{"compound": "Zr4PSe5", "space_group": "C2/m, No. 12", "method": "r2SCAN", "minimum zirconium–phosphorus bond distance d_min [angstrom]": 2.57, "minimum zirconium–selenium bond distance d_min [angstrom]": 2.67}
{"compound": "VAlB4", "space_group": "P6/mmm", "method": "r²SCAN + SOC", "mL(V) with spins along the c direction [μB]": -0.007, "orbital contribution to the V magnetic moment with spins oriented along the a axis [μB]": -0.008}
{"compound": "C14H14Cl2CoN4", "space_group": "P21, No. 4", "method": "r²SCAN+rVV10", "saturation magnetization [T]": 0.097}
{"compound": "Pd2Pt12B5", "space_group": "C2/m, No. 12", "method": "r2SCAN", "Pd 4d orbital occupancy per atom": 9.2, "barycentre of the filled part of the Pd 4d band referenced to the Fermi energy [eV]": -2.92, "Pt 5d orbital occupancy per atom": 8.9, "barycentre of the filled part of the Pt 5d band referenced to the Fermi energy [eV]": -3.64, "B 2p orbital occupancy per atom": 2.5, "barycentre of the filled part of the B 2p band referenced to the Fermi energy [eV]": -5.59}
{"compound": "CrSnSe4", "space_group": "C2/m, No. 12", "method": "r²SCAN+rVV10", "Cr 3d orbital occupancy per atom": 4.8, "barycentre of the filled part of the Cr 3d band referenced to the Fermi energy [eV]": -1.83, "Sn 5s orbital occupancy per atom": 1.3, "barycentre of the filled part of the Sn 5s band referenced to the Fermi energy [eV]": -7.55, "Sn 5p orbital occupancy per atom": 2.1, "Se 4p orbital occupancy per atom": 4.4}
{"compound": "Mg2(PO4)(OH)·3H2O", "space_group": "P21/c, No. 14", "method": "r2SCAN", "minimum hydrogen–oxygen bond distance d_min [angstrom]": 0.96, "minimum phosphorus–oxygen bond distance d_min [angstrom]": 1.54, "minimum magnesium–oxygen bond distance d_min [angstrom]": 2.04}
{"compound": "Cs2HgBr4", "space_group": "Pnma, No. 62", "method": "r²SCAN+rVV10", "hole effective mass along the b axis [m0]": 0.47, "hole effective mass along the c axis [m0]": 12, "hole effective mass along the a axis [m0]": 13}
{"compound": "GaAlO3", "space_group": "Pna21, No. 33", "observed": "GaAlO3 (alloy, R-3c): band gap = 6.45 eV (film, XPS energy-loss onset)", "method": "HSE06", "calculated smallest valence-to-conduction band separation at the same k-point [eV]": 5.45, "calculated energy gap including spin-orbit interaction [eV]": 5.45}